Within r2SCAN meta-GGA, CeRu2B2 (space group Fddd) is found to have a formation enthalpy of -0.6 eV per atom.
Within r2SCAN meta-GGA, Na3OsN3 (space group Cmc21) is found to have a calculated E_gap of 0.0 eV.
(H3O)Cl3·H2O (space group Pc) was studied in r2SCAN meta-GGA, where its mass per unit volume equals 1.59 g cm⁻³, its E_compound − E_competing phases equals 51 meV/atom and its cohesive energy (E_coh) equals 2.88 eV per atom.
Si2(CN2)N2 (space group Aea2) was studied in HSE06 hybrid DFT, where its calculated E_gap equals 5.8 eV.
BiCrIrO6 (space group P312) was studied in r2SCAN+U, where its total magnetic moment per atom equals 0.0 μB/atom.
Within r2SCAN+rVV10, CaMn2N2 (space group P-3m1) is found to have a calculated E_gap of 0.3 eV.
Within DFT (PBE), NaScIn2F6 (space group Fm-3m) is found to have a rigidity modulus of 8.7 GPa and a Young's modulus E of 24 GPa.
Within r2SCAN+U+rVV10, CoCr2Br6 (space group Pnn2) is found to have a total magnetic moment per atom of 0.6 μB/atom.
Within HSE06 hybrid DFT, Li3AlHfO5 (space group Cm) is found to have a calculated smallest direct gap of 5.57 eV.
Within r2SCAN meta-GGA, TiCrBeB (space group Pmmn) is found to have a rigidity modulus of 139 GPa and a Young's modulus E of 321 GPa.
Cr5Si3B (space group P63/mcm) was studied in DFT (PBE), where its site magnetic moment (max.) equals 0.63 Bohr magnetons, its net magnetization equals 0.37 T, its Fermi-level spin polarization magnitude equals 7 % and its lowest energy among non-FM spin configurations, referenced to FM equals 8 meV per magnetic atom.
MgCr2S4 (space group Fd-3m) was studied in DFT (PBE), where its average volume per atom equals 19 Å³/atom.
Y6PtI10 (space group P-1) (gap: HSE06) was studied in the Bethe-Salpeter equation (on r2SCAN's bands, from HSE06's gap), where its first optically allowed excitonic transition energy (using the HSE06 bandgap) equals 1.04 eV.
ThPdSn (space group F-43m) was studied in r2SCAN meta-GGA, where its average volume per atom equals 26 Å³/atom.
SrNb3O6 (space group P63/mcm) was studied in r2SCAN meta-GGA, where its calculated E_gap equals 0.0 eV.
Within r2SCAN meta-GGA, Ac2Pt2In (space group P4/mbm) is found to have a mass per unit volume of 11.79 g cm⁻³, an E_compound − E_competing phases of 35 meV/atom, a cohesive energy (E_coh) of 5.26 eV per atom and a Fermi-level density of states of 0.60 per eV per atom.
Be2NbSi2N5 (space group P3m1) was studied in r2SCAN meta-GGA, where its average volume per atom equals 9 Å³/atom.
NiRh3Be3 (space group R-3) was studied in r2SCAN meta-GGA, where its total magnetic moment per atom equals 0.1 μB/atom.
AgTcO4 (space group I-42m) was studied in r2SCAN meta-GGA, where its average volume per atom equals 15 Å³/atom. In experiments on AgTcO4 (I41/a), the volume is 13.84 Å³/atom (100 K, diffraction).
Within DFT (PBE), Cs3K2NaSb2 (space group P2/m) is found to have a mass per unit volume of 3.23 g cm⁻³, an E_compound − E_competing phases of 5 meV/atom and a cohesive energy (E_coh) of 1.70 eV per atom.
UPdSb (space group P63mc) was studied in r2SCAN+rVV10, where its energy release (−ΔE) for reaction with water ice equals 2.26 eV per molecule.
BaCuZnAs2 (space group P4/nmm) was studied in r2SCAN meta-GGA, where its mass per unit volume equals 6.27 g cm⁻³, its E_compound − E_competing phases equals 24 meV/atom, its cohesive energy (E_coh) equals 3.34 eV per atom and its Fermi-level density of states equals 0.28 per eV per atom.
Within r2SCAN+U, Li2Co3F12 (space group P1) is found to have a formation enthalpy of -2.3 eV per atom.
Within HSE06, on the structure from r2SCAN+rVV10, of the electrons alone, at long wavelengths, YAgS2 (space group R-3m) is found to have a n_HSE06 of 2.541 and a HSE06 birefringence of 0.111.
RbBiGeS4 (space group P21/c) was studied in r2SCAN+rVV10, where its formation enthalpy equals -0.8 eV per atom.
Within DFT (PBE), Sc3GeB (space group Pm-3m) is found to have a total magnetic moment per atom of 0.0 μB/atom.
Within r2SCAN meta-GGA, Cr2BeB2 (space group Immm) is found to have a rigidity modulus of 206 GPa and a Young's modulus E of 478 GPa.
Within DFT (PBE), HoAl4 (space group Imma) is found to have a mass per unit volume of 4.79 g cm⁻³, an E_compound − E_competing phases of 10 meV/atom and a Fermi-level density of states of 0.29 per eV per atom.
Within DFT (PBE), BeAlCrO4 (space group C2/m) is found to have a mass per unit volume of 4.06 g cm⁻³, an E_compound − E_competing phases of 52 meV/atom and a cohesive energy (E_coh) of 5.91 eV per atom.
Within r2SCAN+rVV10, CsRbCl2 (space group P4/mmm) is found to have a mass per unit volume of 3.79 g cm⁻³, an E_compound − E_competing phases of 5 meV/atom and a cohesive energy (E_coh) of 3.36 eV per atom.
Within a learned potential, quasi-harmonic to first order, on a structure that the potential relaxed and DFT didn't, Rb5Mn6F17 (space group Immm) is found to have an αL (directional avg., 300 K, ML potential) of 15.1 ×10⁻⁶ K⁻¹, a thermodynamic Grüneisen parameter at 300 K computed with a machine-learned interatomic potential of 1.22, a thermal pressure coefficient at 300 K from a machine-learning potential of 2.88 MPa/K, an a-axis CTE at 300 K (MLIP) of 10.3 ×10⁻⁶ K⁻¹, a b-axis CTE at 300 K (ML potential) of 21.7 ×10⁻⁶ K⁻¹ and a MLIP-predicted c-axis CTE at 300 K of 13.3 ×10⁻⁶ K⁻¹.
Ni3SiO5 (space group P-31m) was studied in r2SCAN+U, where its site magnetic moment (max.) equals 1.66 Bohr magnetons, its net magnetization equals 0.00 T and its lowest energy among non-FM spin configurations, referenced to FM equals -54.6 meV per magnetic atom.